Computed values

non-crystalline SiO$_{2}$ with 4.1 surface OH groups per square nanometer, reaction [C6H4N3]* + HfCl4 → Cl* + [C6H4N3]HfCl3 at a full inhibitor layer of benzotriazole (bound by benzotriazole + OH* → C6H4N3* + H2O; 2.1 per nm²), less one molecule per cell,, A = 1.45 nm² per cell / r2SCAN+rVV10 (remark: not checked against measurements; an unconfirmed saddle; one patch of a glass that a learned potential made; the reference layer relaxed to a lower form; the slab has a lower form) / transition-state energy relative to the separated reactants 0.24 eV / energy barrier with respect to the adsorbed state 1.69 eV
gaseous Ti(tBu)Cl2, name: (tert-butyl)dichlorotitanium / ωB97M-V//ωB97X-D3(BJ) (remark: not checked against measurements) / adiabatic electron affinity EA_ad (anion undergoes rearrangement) 1.53 eV
W (Im-3m), jump of one solute Pd atom into a neighboring W vacancy, 2.74 Å jump with fractional vector 0.5, 0.5, 0.5 / PBEsol + a wind-force scattering model (remark: the same calculation in r2SCAN missed its lab check; its sign is often wrong in transition metals) / electron-wind parameter K = ρZ_wind for I ∥ jump vector, counted negative when the wind drives the atom along the electron flow -201 μΩ·cm
molybdenum monophosphide (MoP) (P$\bar{6}$m2), H at a vacancy trap on the Mo sublattice / r2SCAN+rVV10 on rescaled r2SCAN geometries (remark: not checked against measurements) / common logarithm of the vacancy content per matrix atom that puts half of the H in H–vacancy complexes at 100 °C -7.8 / common logarithm of the vacancy content per matrix atom that puts half of the H in H–vacancy complexes at 400 °C -4.7 / common logarithm of the vacancy content per matrix atom that puts half of the H in H–vacancy complexes at 800 °C -3.2
CH$_{3}$CH(CH$_{3}$)NC(CH$_{3}$)N(a) → CH$_{3}$CH(CH$_{3}$)NCCH$_{3}$(a) + N(a) on the Al-terminated (001) face of θ-CuAl$_{2}$ / RPBE//rev-vdW-DF2 (remark: not checked against measurements) / ΔE$_{r}$ (each adsorbed species calculated separately) 0.20 eV
α-aluminum(III) oxide (R$\bar{3}$c), C$_{\mathrm{O}}$-N$_{\mathrm{O}}$ associate, charge +1, spin 1, about C1 symmetry, nucleus: Al with 5 O at 1.86 to 1.98 Å and 1 N at 1.96 Å, 2.76 Å from the atom with the most spin / HSE06 (remark: the ground state is unsure) / quadrupole coupling constant C$_{Q}$(²⁷Al) 3.32 MHz / η$_{EFG}$ 0.70 / local spin population from Voronoi analysis 0.028 electrons / s-orbital spin population in the atom's PAW sphere 0.008 electrons / atomic p spin population ρ$_{p}$ (PAW sphere) 0.011 electrons / atomic d spin population ρ$_{d}$ (PAW sphere) 0.005 electrons
fcc Ir(100) surface with 1 ML of H adsorbed in a (1×1) structure, primitive surface unit cell / r2SCAN + Boltzmann transport (remark: this method missed its lab check; the layer's order was imposed; the layer has no moiré or disorder to scatter from) / 1 - p (0 for a specular surface) 0.222 / dρ/d(1/t) per surface in the thick-film limit 1.65 μΩ cm nm
amorphous InGaZnO_x (In/Ga/Zn molar ratio 3/1/2), O atom (bonded to 1 In and 3 Zn at 1.97 to 2.17 Å), defect-free, melt-quenched sample 5 / LAK on r2SCAN geometries (remark: such values missed their lab check; a learned potential made the glass) / C_Q (e²qQ/h) of ¹⁷O 1.57 MHz
P at the (10-12)[1-210] symmetric tilt grain boundary in hcp Ru, 1.46 solute atoms per nm² / PBEsol (remark: the same calculation in r2SCAN missed its lab check) / E$_{seg}$ at the most stable site (reference: most stable site in bulk Ru, negative = bound) -1.52 eV
reaction ZrHF(g) + e⁻ → ZrH⁻(g) + F(g) / CCSD(T)//ωB97X-D3(BJ) (remark: not checked against measurements) / reaction threshold energy from thermochemistry at 0 K 5.93 eV
Sb-substituted Si$_{3}$Ge (P-4m2, 0.694% of Si atoms replaced, dopant density 2.5×10²⁰ cm⁻³), ordered alloy, periodic array of neutral dopants, site beside 2 Si and 2 Ge, at the undoped r2SCAN lattice, site symmetry mm2, no spin-orbit coupling / TASK on r2SCAN geometries (remark: not checked against measurements; another form is close in energy, and other methods may prefer it) / energy of the conduction valley at 0.33 of the way from Γ to Z relative to the band edge (undoped host) 0.254 eV / change on doping in the energy of the conduction valley at 0.33 of the way from Γ to Z relative to the band edge 0.005 eV
amorphous Si$_{3}$N$_{4}$ with 4.3 NH$_{2}$ and 4.3 NH per 100 Å² of surface, reaction N-H* + Ru(EtCp)2 → N-Ru(EtCp)* + EtCpH (Ru(EtCp)2 = bis(ethylcyclopentadienyl)ruthenium) at a full inhibitor layer of dichlorodimethylsilane (bound by SiMe2Cl2 + H* → SiC2H6Cl* + HCl; 2.6 per nm²), less one molecule per cell,, in-plane cell area 1.16 nm², pressure of the gas 10 Pa / transition-state theory on ωB97M-V//r2SCAN+rVV10 (remark: not checked against measurements; its edge-sharing tetrahedra may be unusually reactive; one patch of a glass that a learned potential made; the slab has a lower form; with estimated vibrations) / Arrhenius activation energy E$_{a}$ with the adsorbed state as initial state, T = 250 °C 3.13 eV / log10 of the forward rate constant from the adsorbed state (s⁻¹) at 250 °C -17.3 / lg(k$_{rev}$/s⁻¹), T = 250 °C 3.3 / E$_{a}$ for desorption of the gaseous product (Arrhenius, 250 °C) 0.81 eV / base-10 logarithm of the product desorption rate constant in s⁻¹ at 250 °C 10.6 / log10 of the reaction probability per impingement at T = 250 °C -26.2
molybdenum cobalt boride Mo$_{2}$CoB$_{2}$ (Immm), (100) single crystal, in-plane transport perpendicular to [010], fully diffuse surface scattering (p = 0) / r2SCAN + a Boltzmann size-effect model (remark: not checked against measurements; its bulk resistivity comes from a calculation that missed its lab check) / 295 K resistivity of a square nanowire, 5 nm × 5 nm cross-section 57.5 μΩ·cm / 295 K resistivity of a square nanowire, 10 nm × 10 nm cross-section 41.4 μΩ·cm / 295 K resistivity of a square nanowire, 20 nm × 20 nm cross-section 33.8 μΩ·cm
a 3-atom Ag cluster on monolayer h-BN, lowest form found, unreacted with the surface / r2SCAN+rVV10 (remark: this method missed its lab check) / −E$_{form}$ per atom of the adsorbed cluster, relative to isolated adatoms (positive = stable) 0.93 eV / reaction energy for cluster(N) → cluster(N−1) + isolated adatom, all adsorbed 1.01 eV / energy per atom relative to the bulk metal 1.95 eV / average binding energy per atom of the supported cluster, free-atom reference (positive = bound) 1.22 eV
molybdenum hemicarbide (Mo$_{2}$C) (Pbcn), H at a vacancy trap on the C sublattice, H coordinated by 6 Mo / r²SCAN (remark: not checked against measurements) / interstitial H–vacancy binding energy without zero-point correction (positive = attractive) 0.65 eV / E$_{b}$ of interstitial H to the vacancy (with ZPE, E$_{b}$ > 0 for attraction) 0.62 eV
K-Ni-In compound KNi$_{2}$In$_{9}$ (P6/mmm) / r²SCAN / lattice constant a 8.739 angstrom / c 4.346 angstrom; vs lab value: a = 8.791, c = 4.238 Å (293 K, diffraction)